Simulation summary

Crystal & Symmetry & System & Theory & Remark & Volume per atom [Å³/atom] & measured \\
\hline
LaCu$_2$ & P6/mmm, no. 191 & - & RPBE & - & 22 & volume 20.76 Å³/atom (diffraction) \\
CsO$_3$Cl & R3m, no. 160 & - & PET-OMat-S (machine-learned potential) & - & 21 & volume 19.67 Å³/atom (298 K, diffraction) \\
AlGaAs$_2$ & Cm, no. 8 & ordered, space group Cm, 44% unlike pairs & PET-OMat-S (machine-learned potential) & - & 24 & - \\
t-ZrO$_2$ & - & uniaxial [001] strain of -1.2% & rigid-ion Morse (force field) & doubtful: this method may have relaxed the cell to another structure than the given one & 11 & unstrained ZrO2 (P42/nmc): volume 11.16 Å³/atom (diffraction) \\
BaFe$_2$P$_2$Br$_2$ & C2/m, no. 12 & - & PBEsol & - & 22 & - \\
Ti$_3$MoSi$_8$ & P2/m, no. 10 & - & PBE & - & 14 & - \\
Cd$_3$HgSTe$_3$ & Pm, no. 6 & (100) plane strained biaxially by -0.5% & Stillinger-Weber (force field) & - & 31 & - \\
SnSi & Pmma & - & GFN1-xTB (tight binding) & - & 27 & - \\
Ge$_3$SiO$_8$ & R$\bar{3}$, no. 148 & - & SevenNet-0 (machine-learned potential) & - & 9 & - \\
ScVAs$_2$ & R$\bar{3}$m, no. 166 & (0001) plane strained biaxially by -0.8% & PBEsol & - & 18 & - \\
SbIn & C2/m, no. 12 & - & r2SCAN & - & 27 & SbIn (F-43m): volume 33.98 Å³/atom (diffraction) \\
B4 ZnO & - & - & PBE+D3(BJ) & - & 12 & volume 11.90 Å³/atom (293 K, diffraction) \\
Ag$_3$AuCu$_2$Sn$_2$ & Amm2, no. 38 & (001) plane strained biaxially by -0.75% & rSCAN & - & 17 & - \\
cubic Mg$_2$Si & - & - & LDA & - & 20 & volume 21.34 Å³/atom (diffraction) \\
Rb$_2$KAlF$_6$ & Fm$\bar{3}$m, no. 225 & - & MACE-MPA-0 (machine-learned potential) & - & 17 & - \\
Ti$_3$VO$_8$ & Cmmm, no. 65 & (001) plane strained biaxially by +2.4% & MACE-MPA-0 (machine-learned potential) & - & 11 & - \\